crystal & space group & system & lab value & functional & remark & result \\
\hline
tetragonal GaPO4 & I-4, #82 & - & - & DFT (PBE) & - & shear modulus (Hill average) 19.80 GPa; Young's modulus (Hill average) 47.54 GPa; elastic constant C11 58.72 GPa; elastic constant C12 -7.72 GPa; elastic constant C13 22.61 GPa \\
hexagonal BN & - & +1.5% strain applied along the [1-100] axis & unstrained BN (h-BN, P63/mmc): band gap = 6.1 eV & DFT-LDA & - & calculated band gap 3.36 eV \\
monoclinic RuCo2NiSi8 & C2/m, #12 & - & - & SevenNet-0 (machine-learned potential) & - & shear modulus (Hill average) 14.44 GPa; Young's modulus (Hill average) 41.98 GPa; Poisson's ratio (Hill average) 0.453; longitudinal speed of sound in a polycrystal 5.748 km/s; transverse speed of sound in a polycrystal 1.678 km/s; elastic Debye temperature 238.9 K \\
orthorhombic CuSnO2 & Imma, #74 & ε_biax = -1% in the (100) plane & - & DFT (PBEsol) & - & density of states within about 0.2 eV of the Fermi level 0.463 states/eV per atom; spin polarisation near the Fermi level 12.28 %; largest spin moment on one atom 0.154 μB; energy relative to the unstrained cell 1.423 meV/atom; mean in-plane stress, positive in tension -1.077 GPa \\
monoclinic In2B2PSbAs2 & C2, #5 & - & - & PET-OMAD-S (machine-learned potential) & - & energy of formation 0.06 eV per atom \\
tetragonal Zr2TiSiO8 & I-4m2, #119 & - & - & DFT (PBE) & - & mean electron mass 1.61 electron masses \\
Ga3Se2S & - & 2D form, -1.5% in-plane biaxial strain & - & PET-OMat-S+D3(BJ) (machine-learned potential) & - & energy relative to the unstrained cell 4.187 meV/atom; mean in-plane stress, positive in tension -1.545 N/m \\
ScMoGa2 & Pmm2 & -1% biaxial strain in the (001) plane & - & DFT (PBEsol) & - & lattice constant a 2.829 Å; lattice constant b 4.447 Å; lattice constant c 5.270 Å; density 7.021 g/cm³; mean distance to the nearest neighbour 2.752 Å; shortest distance from Ga to its first shell of neighbours 2.704 Å \\
orthorhombic Ti2SiGe & Pmmm, #47 & ε_biax = -1% in the (001) plane & - & PET-OMAD-S (machine-learned potential) & - & volume 14.7 Å³ per atom \\
hcp Ni & - & ε_biax = -1.6% in the (11-20) plane & - & DFT (PBEsol) & without LO-TO splitting & top optical phonon 324 cm⁻¹ \\
1T-FeI2 & - & +2% strain applied along the [11-20] axis & unstrained FeI2 (P-3m1): ordered moment = 3.7 μB (for Fe) & DFT-LDA & - & density of states within about 0.4 eV of the Fermi level 1.298 states/eV per atom; largest spin moment on one atom 3.250 μB \\
gamma-MoC & P-6m2 & - & - & DFT (PBEsol) & - & volume 10.2 Å³ per atom \\
LaMn2Ge2 & I4/mmm & -1.5% biaxial strain in the (001) plane & - & DFT (PBE) & - & volume 18.1 Å³ per atom \\
HfSn3O8 & Pmmm & +1.5% biaxial strain in the (010) plane & - & DFT (PBEsol) & - & lowest optical phonon at the zone centre (negative if imaginary) 65.91 cm⁻¹; mean electronic relative permittivity 4.688; long-wavelength refractive index (mean over directions) 2.165 \\
PbSi5Ge6 & C2 & - & - & DFT (PBE) & doubtful: it includes the strain energy of another functional's geometry & energy of formation 0.11 eV per atom \\
monoclinic ZrSnS2Se2 & Pm, #6 & ε_biax = +2.4% in the (100) plane & - & HSE06 hybrid DFT & - & calculated band gap 0.00 eV \\
monoclinic MgSn3Zn2O6 & Pm, #6 & ε_biax = -1.5% in the (001) plane & - & PBE+D3(BJ) & - & longest distance from O to its first shell of neighbours 2.305 Å; strain normal to the (001) plane 1.176 % \\
rhombohedral Ba3CaMg2B3O9F3 & R3, #146 & - & - & HSE06@PBE & - & calculated smallest direct gap 5.744 eV \\
rhombohedral Zn2PBr & R3m, #160 & - & - & DFT-LDA & - & bulk modulus 46 GPa \\
CdNi2O4 & Fd-3m & -0.75% biaxial strain in the (110) plane & - & SevenNet-0 (machine-learned potential) & - & energy relative to the unstrained cell -2.111 meV/atom; mean in-plane stress, positive in tension -0.318 GPa \\
WSeTe & P-3m1 & - & - & DFT (PBE) & doubtful: it includes the strain energy of another functional's geometry & energy of formation -0.20 eV per atom \\
cubic Rb2AgSbCl6 & Fm-3m, #225 & - & - & WC & - & calculated band gap 1.16 eV \\
trigonal InGa2Al3P6 & P31m, #157 & - & - & DFT (PBE) & - & static permittivity 11.7 \\
monoclinic Al2TaNbS8 & C2, #5 & ε_biax = -3% in the (001) plane & - & DFT (PBEsol) & - & calculated band gap 1.45 eV \\